DFT results

With hybrid DFT (HSE06), we obtain for GaTiTaO$_{6}$ (P4$_{2}$nm) (remark: without LO-TO splitting) a highest optical phonon frequency at Γ of 862 cm^-1. With hybrid DFT (HSE06), we obtain for Bi$_{2}$WO$_{6}$ (bismuth tungsten oxide) (Aea2) (remark: without LO-TO splitting) a highest optical phonon frequency at Γ of 1007 cm^-1. In the lab, Bi2WO6 (orthorhombic Aurivillius, Pca21) shows a highest zone-centre phonon of 816 cm⁻¹ (powder, 300 K, Raman). With DFT (r2SCAN), we obtain for MgIn$_{2}$O$_{4}$ (magnesium indate) (Imma) (remark: without LO-TO splitting) a highest optical phonon frequency at Γ of 666 cm^-1. Calculations on SrCu$_{2}$GeS$_{4}$ (P3$_{2}$21) with DFT (r2SCAN) (remark: without LO-TO splitting) yield a highest optical phonon frequency at Γ of 401 cm^-1. Calculations on TlV$_{2}$SbO$_{8}$ (Pnma) with hybrid DFT (HSE06) (remark: without LO-TO splitting) yield a highest optical phonon frequency at Γ of 1075 cm^-1. With hybrid DFT (HSE06), we obtain for thortveitite (scandium pyrosilicate) (C2/m) (remark: without LO-TO splitting) a highest optical phonon frequency at Γ of 1162 cm^-1. Calculations on AlVO3 (R-3) with hybrid DFT (HSE06) (remark: without LO-TO splitting) yield a highest optical phonon frequency at Γ of 745 cm^-1. With r2SCAN+rVV10, we obtain for pyrite-type MgSe$_{2}$ (remark: without LO-TO splitting) a highest optical phonon frequency at Γ of 273 cm^-1. Calculations on PrScO$_{3}$ (praseodymium scandium oxide) (Pnma) with hybrid DFT (HSE06) (remark: without LO-TO splitting) yield a highest optical phonon frequency at Γ of 675 cm^-1. With DFT (r2SCAN), we obtain for GaSiO3 (P-31m) (remark: without LO-TO splitting) a highest optical phonon frequency at Γ of 828 cm^-1. With hybrid DFT (HSE06), we obtain for SrV2O6 (Pnma) (remark: without LO-TO splitting) a highest optical phonon frequency at Γ of 1107 cm^-1. With DFT (r2SCAN), we obtain for Ti$_{3}$SnO$_{8}$ (P2) (remark: without LO-TO splitting) a highest optical phonon frequency at Γ of 805 cm^-1.